Er$_{2}$Eu$_{3}$Ga$_{3}$ (P6$_{3}$/mcm, no. 193); PBE+U; lattice parameter along the a axis: 9.051 angstrom; lattice constant c: 6.617 angstrom
CsCl-type INa; LDA; volume: 30.0 Å^3/atom; vs measured: INa (Fm-3m): volume 33.90 Å³/atom (diffraction)
AsFW (P-6m2, no. 187), on the lattice of WPF; PW91; average DOS within approximately ±0.2 eV of the Fermi level: 0.861 states/eV per atom
GeSi$_{5}$ (I-4m2, no. 119), at 2 GPa; PBEsol; lattice parameter along the a axis: 3.842 angstrom; lattice constant c: 16.27 angstrom; volumetric mass density: 2.946 g cm⁻³; average nearest-neighbor distance: 2.346 angstrom; shortest Ge nearest-neighbour distance: 2.371 angstrom; longest center-to-vertex distance in the Ge coordination polyhedron: 2.371 angstrom
δ2-MoN; PBEsol (remark: without LO-TO splitting); highest phonon wavenumber at q = 0 (without LO–TO splitting): 636 cm-1
Cu (Fm-3m); PBE; volume: 12.0 Å^3/atom; vs measured: volume 11.81 Å³/atom (diffraction)
B$_{2}$NP (R3m, no. 160), +2% biaxial strain in the (0001) plane; GW (G0W0@PBE); calculated minimum direct band gap: 2.273 eV
BN$_{2}$Sc (Pmma, no. 51); rVV10; average electron effective mass: 0.35 m0
CoFe$_{2}$Ni (P4/mmm, no. 123); PBE (remark: doubtful); magnetic moment: 1.97 μ_B/atom
In4TeSeS2 (R3m), +1.12% shear strain between [1-100] and [0001]; PBE+D3(BJ); average nearest-neighbor distance: 2.650 angstrom; shortest In nearest-neighbour distance: 2.575 angstrom; longest center-to-vertex distance in the In coordination polyhedron: 2.800 angstrom
hcp Co; WC; volume: 10.3 Å^3/atom; vs measured: volume 11.07 Å³/atom (diffraction)
AlIn$_{2}$O$_{6}$Y (R3, no. 146), -0.8% uniaxial strain along [0001]; r2SCAN; calculated minimum direct band gap: 3.094 eV
Al$_{6}$As$_{5}$Sb (P3m1, no. 156); LDA; volume: 23.5 Å^3/atom
CsCl-type RhZr; PBEsol; average DOS within approximately ±0.2 eV of the Fermi level: 0.932 states/eV per atom; average Fermi velocity: 5.601 10⁵ m/s
CrGe$_{2}$O$_{20}$Sn$_{7}$ (C2/m, no. 12); PBE+U; magnetic moment: 0.07 μ_B/atom
AgGeLiO$_{3}$ (Pmm2, no. 25); MACE-MPA-0 (machine-learned potential); volume: 13.8 Å^3/atom
L12 Ni$_{3}$Ti (Pm-3m, no. 221); PBEsol; volume: 11.2 Å^3/atom; vs measured: Ni3Ti (P63/mmc): volume 11.67 Å³/atom (diffraction)
BiGe$_{2}$Sb$_{3}$Se$_{8}$ (R3m, no. 160); rev-vdW-DF2; volumetric mass density: 6.103 g cm⁻³; average nearest-neighbor distance: 2.808 angstrom; lattice parameter along the a axis: 4.043 angstrom; lattice constant c: 77.92 angstrom; mean radius of the first coordination shell around the selenium site: 2.921 angstrom
HfW2CN2 (P3m1), on the lattice of HfNb2CN2; r2SCAN+rVV10; calculated bandgap: 0.00 eV
ordered MgS$_{0.8}$Te$_{0.2}$ (R3m, no. 160); r2SCAN (remark: doubtful: it includes the strain energy of another functional's geometry); formation enthalpy: -1.49 eV/atom
AlInO$_{6}$Zn$_{3}$ (R3m, no. 160); PBEsol; calculated minimum direct band gap: 0.292 eV
F$_{2}$INTi$_{2}$ (Pmmm, no. 47); SevenNet-0 (machine-learned potential); formation enthalpy: -2.04 eV/atom
In$_{3}$La (Pm-3m, no. 221); r2SCAN; average DOS within approximately ±0.2 eV of the Fermi level: 0.511 states/eV per atom; average Fermi velocity: 6.193 10⁵ m/s
Ge2Si3 (R3m), +2.4% biaxial strain in the (0001) plane, other dimensions held; Tersoff (force field); E(ε) − E(0): 16.00 meV atom⁻¹; average in-plane stress (tensile positive): 4.825 GPa
CSi (P3m1, no. 156), +1.2% biaxial strain in the (10-10) plane; GW (G0W0@PBEsol); calculated minimum direct band gap: 3.761 eV; vs measured: unstrained CSi (cubic, F-43m): smallest direct gap 6.0 eV (300 K)
Sn3Ge3Si4 (Imm2); LAK; formation enthalpy: 0.15 eV/atom
FeO$_{2}$Sr (P4/mmm, no. 123), no spin; LDA; calculated bandgap: 0.00 eV
SbBr3 (C2/m), -2.4% uniaxial strain along [100], other dimensions held; PBE+D3(BJ); average nearest-neighbor distance: 2.819 angstrom; shortest Sb nearest-neighbour distance: 2.816 angstrom; longest center-to-vertex distance in the Sb coordination polyhedron: 2.828 angstrom
Ir$_{2}$PdPt$_{3}$Si$_{3}$ (Amm2, no. 38); PBEsol; formation enthalpy: -0.52 eV/atom
AuCuPd (P2/m, no. 10), +3.6% shear strain between [100] and [010]; PBE (remark: doubtful: it includes the strain energy of another functional's geometry); E(ε) − E(0): 5.293 meV atom⁻¹
L12 FeNi$_{3}$; PBE; magnetic moment: 1.18 μ_B/atom; vs measured: saturation moment per atom 1.2 μB (Cu3Au type, 0 K, ordered state)
Ag$_{2}$InSn (P-6m2, no. 187); r2SCAN; calculated bandgap: 0.00 eV